Computed values

As measured, Si3N4 (P31c) has a formation enthalpy of -828.9 kJ/mol (α). When alpha-Si3N4 (P31c) is calculated with PET-OMAD-S (machine-learned potential), the energy of formation is -1.26 eV per atom.
When Ti2IrNiSi2 (Pmn21, #31) (under biaxial strain of -1.5% in the (100) plane) is calculated with DFT-LDA, the density of states within about 0.4 eV of the Fermi level is 0.654 states/eV per atom.
We ran r²SCAN on Ru2B3 (P63/mmc, #194) (under biaxial strain of -1% in the (0001) plane) and found that its density of states within about 0.2 eV of the Fermi level is 0.193 states/eV per atom, its energy relative to the unstrained cell is 3.678 meV/atom and its mean in-plane stress, positive in tension is -6.593 GPa.
When Ti4Cu5Ni (P4/mmm, #123) is calculated with EAM (force field), the volume is 14.1 Å³ per atom.
When Sc4AlInN6 (Pm) is calculated with GGA-PBEsol, the energy of formation is -1.49 eV per atom.
We ran GGA-PBEsol on Nb3AsP2 (Cm, #8) (under biaxial strain of +2% in the (010) plane) and found that its volume is 16.4 Å³ per atom.
When unstrained WSi2 (I4/mmm) is measured, the volume is 13.48 Å³/atom (diffraction). We ran PET-OMat-S (machine-learned potential) on tetragonal tungsten disilicide (I4/mmm, #139) (under biaxial strain of -2.25% in the (100) plane) and found that its volume is 13.3 Å³ per atom.
When Cr3RuCN3 (P3m1, #156) (with the lattice vectors of Mo3RuCN3) is calculated with GGA-PBE, the net moment is 0.40 μB per atom.
When CuSbPBr (P3m1, #156) (with the lattice vectors of CuSbPI) is calculated with optB88-vdW, the calculated band gap is 0.20 eV.
We ran GGA-PBE on Mn2AgAl (P4/mmm, #123) (spin polarization neglected) and found that its density of states within about 0.4 eV of the Fermi level is 1.671 states/eV per atom.
When Ru2SnSeS2 (Pc, #7) is calculated with revPBE (remark: doubtful: it includes the strain energy of another functional's geometry), the energy of formation is -0.27 eV per atom.
When HfZr2N3 (P-6m2, #187) is calculated with PET-OMAD-S (machine-learned potential), the volume is 11.6 Å³ per atom.
When MnFeNi2P2 (Pmn21, #31) is calculated with PET-OMat-S (machine-learned potential), the lowest optical phonon at the zone centre (negative if imaginary) is 102.7 cm⁻¹.
When TiO2 (anatase, I41/amd) is measured, the electron mass is 1 m_e (single crystal). We ran GGA-PBE on TiO2 (Pnma) and found that its mean electron mass is 2.50 electron masses.
We ran r²SCAN+rVV10 on NbSSe (R3m, #160) and found that its density of states within about 0.2 eV of the Fermi level is 0.828 states/eV per atom and its mean Fermi velocity is 2.504 10⁵ m/s.
We ran PBE0@PBE on Na4RuIrO6 (C2, #5) (at 6 gigapascals) and found that its calculated band gap is 1.68 eV.